First-principles data

Q: What does LDA give for tetragonal CrN (I4/mmm, No. 139) ((001) in-plane biaxial strain of -1%)?
A: The largest spin moment on one atom is 1.962 μB.
Experimentally, unstrained CrN (orthorhombic, Pnma) has an ordered moment of 2.4 μB (for Cr).

Task: estimate the non-SCC DFTB (tight binding) result for monoclinic SiO2 (C2/c, No. 15) ((001) in-plane biaxial strain of -1.5%).
Answer: volume 13.5 Å³/atom
When unstrained SiO2 (C2/c) is measured, the volume is 17.22 Å³/atom (diffraction).

Task: estimate the HSE06@PBE result for a two-dimensional structure of Sb2Se2Te (under an in-plane biaxial strain of -3%).
Answer: ionization energy 5.41 eV

Q: What does GFN1-xTB (tight binding) give for gamma-Si3N4 (under 15 GPa)?
A: The volume is 8.5 Å³/atom.
Experimentally, Si3N4 (P63/m) at ambient pressure has a volume of 10.39 Å³/atom (150 K, diffraction).

Task: estimate the SevenNet-l3i5 (machine-learned potential) result for monoclinic Sr2RuSnO6 (C2/m, No. 12) (uniaxial strain ε = +3% along [001]).
Answer: energy relative to the unstrained cell 6.927 meV/atom and uniaxial stress, positive in tension 5.703 GPa

Task: estimate the LDA result for HfSiO4 (F-43m) (+2% biaxial strain in the (111) plane).
Answer: theoretical smallest direct gap 4.640 eV

Task: estimate the PBEsol result for tetragonal Mn3PtF8 (P-42m, No. 111) (with the lattice vectors of Mn3NiF8) (remark: doubtful).
Answer: density of states within about 0.4 eV of the Fermi level 0.310 states/eV per atom and spin polarisation near the Fermi level 90.57 %

Task: estimate the LDA result for Zr2TiNiSi4 (Pm).
Answer: theoretical band gap 0.00 eV

Q: What does PBE give for monoclinic Cd4HfSnO8 (P2/m, No. 10)?
A: The volume is 13.4 Å³/atom.

Q: What does HSE06 give for monoclinic CdSc2S4 (C2, No. 5)?
A: The theoretical band gap is 3.35 eV.
Measurements on CdSc2S4 (spinel, Fd-3m) find a band gap of 2.3 eV.

Task: estimate the SevenNet-0 (machine-learned potential) result for orthorhombic Mg2Zn2TeSe3 (Fmm2, No. 42) ((001) in-plane biaxial strain of -1.5%).
Answer: energy relative to the unstrained cell 1.918 meV/atom and mean in-plane stress, positive in tension -0.779 GPa

Task: estimate the rev-vdW-DF2 result for orthorhombic Pb2RuTaO6 (Pmm2, No. 25).
Answer: energy of formation -1.81 eV/atom

Q: What does PBEsol give for monoclinic TaVSe5 (Pm, No. 6)?
A: The density is 5.365 g/cm³, the mean distance to the nearest neighbour is 2.382 Å, the lattice constant a is 6.551 Å, the lattice constant b is 3.884 Å, the lattice constant c is 7.625 Å and the β of the conventional cell is 90.70 °.

Q: What does PET-MAD-S 1.6+D3(BJ) (machine-learned potential) give for rhombohedral Bi3SbSe3Te3 (R3m, No. 160) (sheared by +3% between the [11-20] and [1-100] axes)?
A: The energy relative to the unstrained cell is 2.064 meV/atom and the shear stress is 0.706 GPa.

Q: What does GW (G₀W₀@PBE) give for LiBiSeTe (Pmn21)?
A: The theoretical band gap is 1.07 eV.

Q: What does PBE+U give for rhombohedral Ca3ZnMnO6 (R-3c, No. 167)?
A: The net moment is 0.00 μB/atom.